## Al5Fe6Ga (Cmmm, #65)
r2SCAN results
magnetic moment: 0.00 μB/atom

## LiNbO3-type O3PbZn (R3c, #161)
r²SCAN+rVV10 results
magnetic moment: 0.00 μB/atom

## OsP16Sb16Sn15Zn16 (P1, #1)
r²SCAN+rVV10 results
magnetic moment: 0.00 μB/atom

## Ga2SiTe (I-42d, #122)
r2SCAN results
change of the gap with temperature near 300 K at a fixed lattice, with r2SCAN's phonons: -0.310 meV/K

## CrO6Sc3 (R-3, #148)
r2SCAN results
density: 4.14 g/cm³
energy above competing phases: -6 meV/atom
cohesive energy: 6.77 eV/atom

## InN4PZn2 (Pc, #7)
r²SCAN+U, scaled to measurement results
energy of Mn²⁺'s emission from r2SCAN+U: 2.25 eV

## TmRuP (P-62m), (11-21) surface
RPBE results
remark: on the TmP side of (11−21), next to Ru and Tm
barrier to splitting gaseous N2 in RPBE: 1.07 eV
barrier to splitting adsorbed N2 in RPBE: 1.49 eV
transition-state energy for splitting N2 in RPBE: 1.067 eV
energy of N2's fragments side by side in RPBE: 0.68 eV

## Pd5ScSn (P4/mmm, #123), (101)-oriented surface
r2SCAN results
work function: 4.44 eV

## CuIn3Mg4 (P4/mmm, #123)
r2SCAN results
density: 5.04 g/cm³
energy above competing phases: 27 meV/atom
cohesive energy: 2.35 eV/atom
states at Fermi level: 0.35 per eV per atom

## delafossite CuLaO2 (R-3m, #166)
r²SCAN+rVV10 results
density: 5.43 g/cm³
energy above competing phases: 56 meV/atom
cohesive energy: 6.02 eV/atom

## Ce3Ir8Mg (R3m, #160)
r2SCAN results
volume: 17.8 Å³/atom

## ordered GaSe0.5S0.5 (P-3m1, #164)
vdW-DF3-opt2 results
exfoliation energy: 17.1 meV/Å²
depth of a free layer's highest filled level below the vacuum's: 6.256 eV
net moment of a free layer: 0 μB per nm²
calculated excess of a free layer's least direct gap over its band gap: 0.07 eV
calculated excess of a free layer's band gap over the crystal's: 1.09 eV

## Rh3Si7 (Im-3m)
r2SCAN results
volume: 14.5 Å³/atom

## Fe2MgO4 (P4122, #91)
r²SCAN+U results
bulk modulus: 184 GPa
observed: Fe2MgO4 (spinel, Fd-3m): bulk modulus = 170.5 GPa (300 K, powder XRD equation of state)

## δ-Ga2O3
HSE06 results
calculated band gap: 4.33 eV
observed: Ga2O3 (C2/m): band gap = 4.85 eV (300 K)

## Ge3Ti4V (I4/mcm, #140)
r2SCAN results
bulk modulus: 145 GPa

## La2InN (Cmcm)
HSE06 results
calculated band gap: 0.00 eV

## HfS3 (P21/m)
HSE06+D3 results
calculated band gap: 1.88 eV
observed: optical gap = 2.8 eV (ZrSe3 type, optical absorption)

## BaSrNiWO6 (F-43m), (331) surface
r²SCAN+U results
remark: may be polar
surface energy: 1.26 J/m2

## hexagonal B2Nb
PBEsol results
density: 6.97 g/cm³
energy above competing phases: -22 meV/atom
states at Fermi level: 0.33 per eV per atom
observed: density = 7 g/cm³ (ε, hexagonal, theoretical density)

## ordered As2Te0.75S2.25 (P-1, #2)
HSE06+D3 results
formation energy: -0.05 eV/atom

## cubic GeTe (Fm-3m), (311) surface
r²SCAN+rVV10 results
surface energy: 0.42 J/m2

## tetragonal Ge3Ru2
r²SCAN+rVV10 results
calculated band gap: 0.45 eV
observed: band gap = 0.34 eV (tetragonal high-temperature phase, high-temperature phase, gap derived from resistivity, resistivity vs temperature)

## As2Cs2Zr (Ibam, #72)
r2SCAN results
density: 4.13 g/cm³
energy above competing phases: -36 meV/atom
cohesive energy: 3.45 eV/atom

## YAg16Ga8Al7Se32 (I-4)
HSEsol results
magnetic moment: 0.00 μB/atom

## MgZn3S4 (P-43m), (100) surface
the study of adsorption in HSE06 (starting from r²SCAN's structures) results
adsorption energy of CO by HSE06: -0.14 eV

## GaMgY (P-62m, #189)
r²SCAN+rVV10 results
shear modulus: 55 GPa
Young's modulus: 129 GPa

## Br5CoLa4 (C2/m, #12)
r2SCAN results
formation energy: -1.63 eV/atom

## F48In8IrP7 (P-1, #2)
r2SCAN results
remark: the magnetic order is undecided
largest atomic moment: 0.69 μB
magnetisation: 0.02 T
lead of parallel spins over the best other order: 0.0 meV per magnetic atom

## Sn3S4 (C2/m)
HSE06 results
calculated least direct gap: 0.74 eV

## ordered Zr0.8Ti0.2N (I4/m, #87)
r2SCAN results
shear modulus: 157 GPa
Young's modulus: 394 GPa

## MgTiGa2 (P4/mmm)
r2SCAN results
formation energy: -0.35 eV/atom